When TiTa2O4N2 in P42/mnm is calculated with HSE, the calculated band gap is 2.89 eV.

When tantalum oxynitride in Pca2<sub>1</sub>, orthorhombic is calculated with HSE, the calculated band gap is 2.92 eV. Measurements on TaON (P21/c) find a band gap of 2.29 eV.

We ran r²SCAN on Zr<sub>5</sub>TaN<sub>5</sub>H<sub>2</sub> in R3m, rhombohedral and found that its density is 8.18 g/cm³, its energy above competing phases is 59 meV/atom, its cohesive energy is 6.50 eV/atom and its states at Fermi level is 0.32 per eV per atom.

When SrC<sub>6</sub>F in P-6m2, hexagonal is calculated with r²SCAN, the phonon-limited resistivity at 300 K along the best direction in r2SCAN is 4.75 μΩ cm, the ratio of the highest to the lowest resistivity by direction in r2SCAN is 13.63, the phonon-limited resistivity at 77 K by Ziman's formula in r2SCAN is 0.95 μΩ cm, the rise of the phonon-limited resistivity with temperature at 300 K in r2SCAN is 0.577 % per K, the Drude lifetime of the electrons at 300 K in r2SCAN is 30.0 fs and the plasma energy in r2SCAN is 4.87 eV.

We ran r²SCAN on Th<sub>2</sub>Hf<sub>2</sub>P<sub>2</sub>O<sub>5</sub> in I4/mmm, tetragonal and found that its shear modulus is 63 GPa and its Young's modulus is 167 GPa.

When Ag3HgPO4 in P2 is calculated with HSEsol, the calculated least direct gap is 0.75 eV, the density is 8.00 g/cm³ and the energy above competing phases is 56 meV/atom.

We ran r²SCAN on rock-salt ZrS in Fm-3m and found that its shear modulus is 58 GPa and its Young's modulus is 154 GPa.

When the (121) surface plane of Ta<sub>3</sub>B<sub>4</sub> in Immm, orthorhombic is calculated with r²SCAN, the work function is 4.40 eV.

When LaZn<sub>2</sub>Si<sub>2</sub> in I4/mmm, tetragonal is calculated with r2SCAN with the coupling to phonons, the Sommerfeld coefficient γ in r2SCAN is 6.12 mJ/(mol K²).

When the (111) surface plane of RuRhAl<sub>2</sub> in Fm-3m, cubic is calculated with GGA-PBEsol, the work function is 4.82 eV.

We ran r2SCANh, of the electrons alone, at long wavelengths on LiAlAs2 in Pca21 and found that its birefringence is 0.393 and its refractive index is 3.381.

We ran r²SCAN on Mg2HfIr2Ag in P4/mmm and found that its density is 11.94 g/cm³, its energy above competing phases is 32 meV/atom, its cohesive energy is 5.14 eV/atom and its states at Fermi level is 0.20 per eV per atom.

When BeGeN<sub>2</sub> in P-4m2, tetragonal (start: r²SCAN) is calculated with GW (G₀W₀@r2SCAN), the calculated band gap is 4.92 eV. Experiment gives BeGeN2 (Pmc21) a band gap of 4.9 eV (powder, diffuse reflectance).

We ran Boltzmann equation in r2SCAN+U on zircon-type lutetium orthovanadate in I4<sub>1</sub>/amd, tetragonal (temperature: 300) and found that its mean lattice thermal conductivity in r2SCAN+U at 300 K is 6.80 W/(m K), its lattice thermal conductivity in its worst direction at 300 K by the Boltzmann equation in r2SCAN+U is 6.45 W/(m K), its ratio of the best direction's lattice thermal conductivity to the worst's at 300 K by the Boltzmann equation in r2SCAN+U is 1.17, its mean width of the phonons, as a share of their frequency, at 300 K by the Boltzmann equation in r2SCAN+U is 2.30 % and its share of the lattice thermal conductivity that is tunnelling between modes at 300 K by the Boltzmann equation in r2SCAN+U is 5.00 %. Experimentally, it has a thermal conductivity of 8 W/(m K) (single crystal, along c, undoped, approximate literature average).

When Ag<sub>3</sub>Cd<sub>3</sub>Ga<sub>11</sub>Te<sub>20</sub> in R3, rhombohedral is calculated with HSE, the calculated band gap is 1.77 eV.

We ran r²SCAN on TiVTc2 in Fm-3m and found that its formation energy is -0.50 eV/atom.

When Cu<sub>21</sub>OTe<sub>16</sub> in Pm, monoclinic is calculated with r2SCAN, from the optical spectrum, the plasma energy of the free electrons is 1.82 eV.

We ran r2SCAN+rVV10 on InAl2Sb3 in Amm2 and found that its net magnetic moment is 0.00 μB/atom.

When the (310) surface plane of Sr<sub>4</sub>Ga<sub>10</sub>Ge<sub>13</sub> in I-43m, cubic is calculated with r²SCAN, the surface energy is 0.82 J/m2.

When Fe<sub>4</sub>Ni<sub>5</sub> in I4/mmm, tetragonal is calculated with GGA-PBEsol, the mean spin polarisation of a current that phonons alone scatter is 98 %, the largest spin polarisation along any direction of a current that phonons alone scatter is 98 %, the size of the mean spin polarisation of a current that phonons alone scatter is 98 % and the phonon-limited resistivity at 300 K along the best direction is 2.64 μΩ cm.

When SrSn2As2 in R-3m is calculated with r²SCAN, the shear modulus is 33 GPa and the Young's modulus is 79 GPa.

We ran r2SCAN+rVV10 on Cu<sub>2</sub>Be<sub>13</sub>Te<sub>14</sub> in Pm, monoclinic and found that its formation energy is -0.39 eV/atom.

We ran r²SCAN on Sc3Si5 in Fdd2 and found that its net magnetic moment is 0.00 μB/atom.

We ran r2SCAN+rVV10 on Cs<sub>2</sub>LiAlCl<sub>6</sub> in P-3m1, trigonal and found that its net magnetic moment is 0.00 μB/atom.